Simulation summary

When ZrMo2 Laves phase is calculated with DFT-r2SCAN, the formation energy is -0.13 eV/atom. In the lab, it shows a formation enthalpy of -17.4 kJ/mol, or -0.06011 eV/atom (powder, high-temperature direct synthesis calorimetry). We ran r2SCANh on In2WO6 (space group P321) and found that its formation energy is -2.04 eV/atom. When BiAuO2 (space group P2/c) is calculated with DFT-r2SCAN, the formation energy is -0.77 eV/atom. When LiAgCdAl2S5 (space group C222) is calculated with r2SCAN+rVV10, the formation energy is -1.07 eV/atom. When Ca6Ag2SbTe9 (space group P-31m) is calculated with DFT-r2SCAN, the formation energy is -1.22 eV/atom. We ran DFT-r2SCAN on BiNi2O4 (space group Fd-3m) and found that its formation energy is -1.10 eV/atom. We ran DFT-r2SCAN on Ce7Y2Pt2Pa2O24 (space group Immm) and found that its formation energy is -3.43 eV/atom. We ran r2SCAN+rVV10 on YBi2ScO8 (space group C2) and found that its formation energy is -2.21 eV/atom. When Hf4Ge3 (space group I-43d) is calculated with DFT-r2SCAN, the formation energy is -0.69 eV/atom. When Y15Al4N12 (space group P6_3/m) is calculated with DFT-r2SCAN, the formation energy is -1.57 eV/atom. When Mg3Ga2Te4O18 (space group P321) is calculated with DFT-r2SCAN, the formation energy is -1.71 eV/atom. We ran DFT-r2SCAN on Zr8Si2C7 (space group R-3m) and found that its formation energy is -0.83 eV/atom.